DFT results

With DD-RSH-CAM, we obtain for chalcopyrite MgSiAs2 (space group I-42d) a calculated maximum bandgap in the neighbourhood of the Fermi energy of 1.883 eV and a calculated occupied-unoccupied gap of 1.883 eV. In experiments on it, the band gap is 1.83 eV. With HSE06, we obtain for F7 I1 Pb4 (space group #63) a calculated maximum bandgap in the neighbourhood of the Fermi energy of 3.832 eV and a calculated occupied-unoccupied gap of 3.832 eV. Calculations on P_O (3-fold site) in Hf3 O8 Ti1 (space group #215) (1 in every 16 substituted) with DD-RSH-CAM yield a calculated maximum bandgap in the neighbourhood of the Fermi energy of 2.406 eV, a calculated occupied-unoccupied gap of 2.406 eV, a total spin magnetic moment of the cell of 1 μB and a largest local magnetic moment (spin contribution) of 0.309 μB. Calculations on H_O (site 5 of 5) in Ba1 O3 Ti1 (space group #20) (1 in every 18 substituted) with PBEsol (remark: doubtful: the moment doesn't fit the electron count, so bands are partly filled on this k-mesh) yield a calculated maximum bandgap in the neighbourhood of the Fermi energy of 2.087 eV and a calculated occupied-unoccupied gap of 0.000 eV. As measured, Ba1 O3 Ti1 (P4mm) has a band gap of 3.1 eV (undoped, approximate). With TPSS, we obtain for Al2 Mg1 O4 (space group #63) a calculated maximum bandgap in the neighbourhood of the Fermi energy of 5.388 eV and a calculated occupied-unoccupied gap of 5.388 eV. With LDA, we obtain for a neutral Mn vacancy in MgMn2Cl6 (space group C2/m) (36-atom cell) (remark: not the ground state) a calculated maximum bandgap in the neighbourhood of the Fermi energy of 1.070 eV and a calculated occupied-unoccupied gap of 0.106 eV. With RS-DDH, we obtain for Nb_Cu in chalcopyrite CuGaS₂ (space group #122) (1 in every 10 substituted) a calculated maximum bandgap in the neighbourhood of the Fermi energy of 1.351 eV and a calculated occupied-unoccupied gap of 0.444 eV. Experiment gives undoped CuGaS2 (chalcopyrite, I-42d) a band gap of 2.43 eV (300 K). With B3PW91, we obtain for Cu substituting for Cd (site 2 of 2) in Be2Cd2Zn3S7 (space group Cm) (1 in 6) (remark: doubtful: a hybrid seldom loses a moment, so this one has probably kept a false state from its start) a calculated maximum bandgap in the neighbourhood of the Fermi energy of 2.991 eV, a calculated occupied-unoccupied gap of 0.000 eV, a total spin magnetic moment of the cell of 0.000 μB and a largest local magnetic moment (spin contribution) of 0.002 μB. With DD-r2SCANH, we obtain for Al2 As3 Ga3 Sb2 (space group #44) a calculated maximum bandgap in the neighbourhood of the Fermi energy of 1.144 eV and a calculated occupied-unoccupied gap of 1.144 eV. With SG4, we obtain for Se_O in rock salt SrO (space group #225) (1 in every 16 substituted) a calculated maximum bandgap in the neighbourhood of the Fermi energy of 2.892 eV and a calculated occupied-unoccupied gap of 2.892 eV. When undoped SrO (Fm-3m) is measured, the band gap is 5.7 eV. With DD-RSH-CAM, we obtain for Pd_Cd in Cd1 Cu2 S4 Si1 (space group #31) (1 in every 4 substituted) a calculated maximum bandgap in the neighbourhood of the Fermi energy of 1.715 eV and a calculated occupied-unoccupied gap of 0.906 eV. When undoped Cd1 Cu2 S4 Si1 (wurtz-stannite, Pmn21) is measured, the band gap is 2.45 eV (300 K, indirect). Calculations on V_B× in B2 O5 Sr1 Zn1 (space group #5) (27-atom supercell) with PBEsol yield a calculated maximum bandgap in the neighbourhood of the Fermi energy of 2.577 eV and a calculated occupied-unoccupied gap of 0.423 eV.